zinc aluminate spinel, (001) biaxial strain, ε = +3% | DFT-PBE (remark: without LO-TO splitting) | highest zone-center phonon frequency 711 cm-1; vs measured: unstrained ZnAl2O4 (Fd-3m): highest zone-centre phonon = 758 cm⁻¹ (single crystal, Raman)
SiSn [R3m], +3.6% shear strain between [1-100] and [11-20] | DFT-PBEsol (remark: doubtful) | energy relative to the unstrained cell 2.516 meV/atom
ZrTi3O8 [P-4m2] | rSCAN (remark: doubtful: it includes the strain energy of another functional's geometry) | formation energy -3.44 eV/atom
Hg4SeTe3 [P-43m] | PBE0 | theoretical band gap 0.00 eV
VTaSi₂ [#65], at the lattice parameters of HfTaSi₂ | DFT-PBE | mean distance to the nearest neighbour 2.624 Å | mean distance from the V site to its 12 nearest neighbours 2.858 Å
WMoS₄ [#187], (0001) biaxial strain, ε = +2% | GFN1-xTB (tight binding) (remark: doubtful: it relaxed to a cell whose proportions differ from the given one's by over 8%; without LO-TO splitting) | highest zone-center phonon frequency 431 cm-1
MoTe2, sheet, -0.5% biaxial strain in its plane | DFT (LDA) | hole mass (harmonic mean over directions) 0.694 m_e | energy relative to the unstrained cell 0.655 meV/atom | mean in-plane stress, positive in tension -0.597 N/m
CuInAg [#107], at the lattice parameters of CuInSn | DFT (LDA) | theoretical band gap 0.00 eV
β′-AgZn [Pm-3m] | DFT-PBE | elastic constant C44 54.69 GPa | Poisson's ratio (Hill average) 0.388; vs measured: C44 = 54.8 GPa (ultrasonic pulse-echo data of Matsuo 1980)
W₂Mo₂S₃Se₅ [#156], (0001) biaxial strain, ε = +1.5% | PET-OMat-S+D3(BJ) (machine-learned potential) | energy relative to the unstrained cell 6.230 meV/atom | mean in-plane stress, positive in tension 3.444 GPa
MgCdCo4O6 [Cm] | CHGNet 0.3.0 (machine-learned potential) (remark: not the ground state; without LO-TO splitting) | highest zone-center phonon frequency 413 cm-1
In4PAs3 [P-43m], +0.8% uniaxial strain along [111] | PET-OMAD-S (machine-learned potential) | energy relative to the unstrained cell 0.495 meV/atom | uniaxial stress, positive in tension 0.720 GPa